At the PBEsol+D3(BJ) level, monoclinic In2TeSSe (Cc, no. 9) (remark: doubtful: it relaxed to a cell whose proportions differ from the given one's by over 8%) shows an average volume per atom of 30.6 Å3/atom.

At the r²SCAN level, trigonal CaAl2C2 (P-3m1, no. 164) (-3.6% biaxial strain parallel to (0001)) shows an average volume per atom of 12.2 Å3/atom.

According to GGA-PBEsol, tetragonal MgSi4 (I4/m, no. 87) has an average volume per atom of 15.5 Å3/atom.

According to r²SCAN, BiOF (P63mc) has an average volume per atom of 14.1 Å3/atom. In experiments on BiOF (P4/nmm), the volume is 14.66 Å³/atom (diffraction).

According to GGA-PBEsol, orthorhombic Ba2SrO3 (Immm, no. 71) (-1.5% [010] uniaxial strain) has an average volume per atom of 19.2 Å3/atom.

According to r²SCAN, CrCuSe4 (P2/m) has an average volume per atom of 21.1 Å3/atom.

At the PET-OMat-S (machine-learned potential) level, B20 CoSi (P213, no. 198) (-1.2% [110] uniaxial strain) shows an average volume per atom of 10.8 Å3/atom.

At the GGA-PBEsol level, Mo3PtGeSi3 (P4mm) shows an average volume per atom of 14.0 Å3/atom.

At the SevenNet-l3i5 (machine-learned potential) level, LuScGe2O7 (C2) shows an average volume per atom of 13.2 Å3/atom.

According to GGA-PBEsol, Au3Cd2 (I4/mmm) (remark: doubtful: it relaxed to a cell whose proportions differ from the given one's by over 8%) has an average volume per atom of 17.9 Å3/atom.

According to HSE, V4WRu (P4/mmm) has an average volume per atom of 13.4 Å3/atom.

According to r²SCAN, BeCdSi2Bi4 (I-4) has an average volume per atom of 30.4 Å3/atom.